Calculated properties

formula  symmetry  case  method  remark  result  experiment
AuIrO4  R-3m, No. 166  -  r²SCAN+rVV10  -  mass density 9.75 g/cm3; E_compound − E_competing phases 72 meV atom⁻¹; cohesive energy of the solid 4.30 eV/atom; DOS at EF 0.31 per eV per atom  -
β-tin germanium  I4_1/amd, No. 141  -  DFT (r2SCAN)  -  volume 18.7 Å³/atom  Ge (Fd-3m): volume 22.63 Å³/atom (diffraction)
Mn2FeGa7N10  P-4m2, No. 115  -  DFT (r2SCAN)  the magnetic order is undecided  magnetization M 0.15 μB per atom  -
calcium carbide  P-1, No. 2  (001) surface plane  DFT (r2SCAN)  -  surface formation energy 0.75 J/m2  -
ZrTi2Si  Cmcm, No. 63  -  DFT (r2SCAN)  -  mass density 5.06 g/cm3; E_compound − E_competing phases 19 meV atom⁻¹; cohesive energy of the solid 5.54 eV/atom; DOS at EF 0.75 per eV per atom  -
NiGeF7  I4/m, No. 87  -  r²SCAN+U+rVV10  -  E_f -2.19 eV/atom  -
LiCaAs  Pnma, No. 62  (100) surface plane  DFT (r2SCAN)  -  surface formation energy 0.89 J/m2  -
NiPd  R-3m, No. 166  -  DFT (r2SCAN)  -  mass density 10.44 g/cm3; E_compound − E_competing phases 49 meV atom⁻¹; cohesive energy of the solid 4.34 eV/atom; DOS at EF 0.49 per eV per atom  -
CmOI  P4/nmm, No. 129  -  r²SCAN+rVV10  -  site magnetic moment (max.) 6.35 μB; saturation magnetization 0.00 T; energy of the lowest non-ferromagnetic order relative to the ferromagnetic state -25.9 meV per magnetic atom  -
SrBS3  C2/c, No. 15  ISPIN = 1  DFT (r2SCAN)  -  calculated energy band gap 2.75 eV  -
MgPNS2  R-3  -  r²SCAN+rVV10  -  magnetization M 0.00 μB per atom  -
FePtInO5  P2/m  -  r²SCAN+U  -  mass density 7.43 g/cm3; E_compound − E_competing phases 125 meV atom⁻¹  -
CaCo3B2  P6/mmm, No. 191  -  DFT (r2SCAN)  -  E_f -0.21 eV/atom  -
La4Co5Ru  C2, No. 5  -  DFT (r2SCAN)  -  shear modulus 15 GPa; Young's modulus E 42 GPa  -
Hf2VMoSb2  P-4m2  -  DFT (r2SCAN)  -  volume 19.5 Å³/atom  -
CaAgTe2  P1, No. 1  -  DFT (r2SCAN)  -  mass density 5.66 g/cm3; E_compound − E_competing phases 16 meV atom⁻¹; cohesive energy of the solid 3.36 eV/atom  -